Ca3Tc4Ru2Si6 in I4/mmm / r²SCAN / maximum local magnetic moment: 0.75 Bohr magnetons / magnetization: 0.00 T / magnitude of the spin polarization at the Fermi level: 0.0 % / energetic preference for ferromagnetism over the lowest-lying alternative ordering: -6 meV per magnetic atom
SrBiO3 in I4/m / r2SCAN+rVV10 / volume per atom: 15.4 Å3/atom; vs lab value: SrBiO3 (P21/c): volume 15.38 Å³/atom (diffraction)
ZnNiF6 in R-3 / HSE06 / theoretical VBM–CBM gap: 3.70 eV
BeSiTe3 in C2/m / r2SCAN+rVV10 / enthalpy of formation: -0.16 eV per atom
YPtIn2 in Cmcm, compare: elements / PBE / DFT-PBE atomic volume: 22.46 Å3/atom / GGA-PBE formation energy E_form: -0.752 eV per atom
P2TeO4F6 in Fdd2 / DD-r2SCANH with spin-orbit coupling / offset of the lowest direct gap above the band gap computed with DD-r²SCANH: 0.00 eV
LuHfO2N in P2_1/m / HSE06 / volume per atom: 12.7 Å3/atom
Cr5Se5S2Cl in Cm / r²SCAN / maximum local magnetic moment: 2.97 Bohr magnetons / magnetization: 0.67 T / magnitude of the spin polarization at the Fermi level: 100 % / energetic preference for ferromagnetism over the lowest-lying alternative ordering: 4.1 meV per magnetic atom
NaFe2OF5 in Imm2 / PBE+U / maximum local magnetic moment: 3.74 Bohr magnetons / magnetization: 0.00 T / energetic preference for ferromagnetism over the lowest-lying alternative ordering: -256 meV per magnetic atom
CaEuSi2P4 in I-4 / r2SCAN+rVV10 / bulk elastic modulus: 63 GPa
LiGaSi2O6 in P2_1/c / r²SCAN / theoretical VBM–CBM gap: 5.42 eV
LiHfIrSn in F-43m / PBE / enthalpy of formation: -0.73 eV per atom
LaHfN2 in P4/nmm / r²SCAN / magnetization M: 0.00 μB/atom
Na2CrO2 in P21/m / r²SCAN / volume per atom: 13.6 Å3/atom
FeCl3 in C2/m / r2SCAN+rVV10 / volume per atom: 23.2 Å3/atom; vs lab value: FeCl3 (R-3): volume 23.04 Å³/atom (diffraction)
FeCrO4 in I-4 / r2SCAN+U / volume per atom: 18.6 Å3/atom
LaAu3 in Cmcm / r²SCAN / volume per atom: 22.4 Å3/atom
Co3O5 in C2/c / r2SCAN+U (remark: the magnetic order is undecided) / maximum local magnetic moment: 0.36 Bohr magnetons / magnetization: 0.17 T / energetic preference for ferromagnetism over the lowest-lying alternative ordering: 1 meV per magnetic atom
Co8S7 in Amm2 / r²SCAN / theoretical density: 4.20 g/cm^3 / E_coh per atom: 4.16 eV per atom
V3SiO6 in P-1 / r2SCAN+U / maximum local magnetic moment: 2.03 Bohr magnetons / magnetization: 0.00 T / energetic preference for ferromagnetism over the lowest-lying alternative ordering: -65 meV per magnetic atom
Ce3Y4O12 in P-1 / r²SCAN / volume per atom: 14.4 Å3/atom
YCrCl6 in R3 / r2SCAN+rVV10 / magnetization M: 0.38 μB/atom
W2Ni2BeSi in Cmcm / r²SCAN / volume per atom: 11.6 Å3/atom
NH4Cl phase III / r2SCAN+rVV10 / enthalpy of formation: -0.71 eV per atom; vs lab value: NH4Cl (sal ammoniac, Pm-3m): formation enthalpy -75.15 kcal/mol